Computed values

| formula | symmetry | case | lab value | theory | remark | result |
|---|---|---|---|---|---|---|
| Cd2CuCa2P3 | #194 | - | - | r2SCAN+rVV10 | - | total magnetic moment per atom 0.00 μB per atom |
| zinc-blende AlP | F-43m | - | band gap 2.45 eV (zincblende, 298 K, indirect) | HSE06 | - | calculated energy gap 2.29 eV |
| FeYBa2O6 | #225 | - | - | r2SCAN+U | - | volume 13.8 Å3/atom |
| GaFrF4 | #129 | - | - | r²SCAN | - | calculated energy gap 6.24 eV |
| SnPbRbTe2Cl | #31 | - | - | HSE06 | - | calculated direct band gap 1.22 eV; mass density 5.46 g/cm3; ΔE vs. competing phases 35 meV atom⁻¹ |
| Pb2Ni2ZrSc | #11 | - | - | r²SCAN | - | ΔH_f -0.33 eV/atom |
| Fe4BaO7 | #149 | - | Fe4BaO7 (P63/m): volume 13.27 Å³/atom (diffraction) | r2SCAN+U | - | volume 13.3 Å3/atom |
| LiNaO2 | #194 | - | - | r²SCAN | - | volume 10.0 Å3/atom |
| LuSi | #62 | - | - | GGA-PBE | - | volume 20.0 Å3/atom |
| OsMo2B2 | #127 | - | - | r²SCAN | - | mass density 12.08 g/cm3; ΔE vs. competing phases 155 meV atom⁻¹; crystal binding energy relative to isolated atoms 6.59 eV/atom; density of states at the Fermi level 0.46 per eV per atom |
| Nb3B3C | #63 | - | - | r²SCAN | - | calculated energy gap 0.00 eV |
| PaK2F7 | #15 | - | volume 15.15 Å³/atom (100 K, diffraction) | r²SCAN | - | volume 15.3 Å3/atom |
| AuRbCl3 | #12 | - | - | HSE06 | - | ΔH_f -1.11 eV/atom |
| AuCd-type PtMo | - | - | PtMo (phase not stated): density 15.7 g/cm³ (approximate) | r2SCAN+rVV10 | - | mass density 16.11 g/cm3; ΔE vs. competing phases -59 meV atom⁻¹; crystal binding energy relative to isolated atoms 6.42 eV/atom; density of states at the Fermi level 0.68 per eV per atom |
| NbON | P4/nmm | - | NbON (P21/c): volume 10.65 Å³/atom (diffraction) | r2SCAN+D4 | - | volume 11.8 Å3/atom |
| Ga6ZnBeAs8 | #216 | - | - | r²SCAN | - | total magnetic moment per atom 0.00 μB per atom |
| Cu3Mn4As4 | #6 | - | - | r²SCAN | - | volume 15.9 Å3/atom |
| Co2YbGe2(0 0 1) surface | #139 | ISPIN = 1 | - | r²SCAN | - | specific surface energy 1.41 J m-2 |
| BeIr3Pa | #221 | - | - | r²SCAN | - | volume 15.4 Å3/atom |
| K4ZnBeO4 | I222 | - | - | r2SCAN, of the electrons alone, at long wavelengths | - | real part of the refractive index 1.717; optical birefringence 0.087 |
| Ba3MgS3Cl2 | P63/mcm | - | - | r2SCAN+rVV10 | - | calculated energy gap 3.33 eV |
| LuO2H | #11 | - | - | r²SCAN | - | volume 10.3 Å3/atom |
| WS2 doped to 10^15.6 cm⁻³ with phosphorus and grown at 900 °C with the anion chemical potential a fraction 0 of the way from the anion-poor to the anion-rich limit | - | - | - | VASP (PBEsol) | an upper limit | log₁₀ of the charge carried by compensating defects in e per cm³ 12 |
| BiYO2Cl2 | #74 | - | - | r2SCAN+D4 | or more | hole effective mass in the heaviest direction 50 m₀ |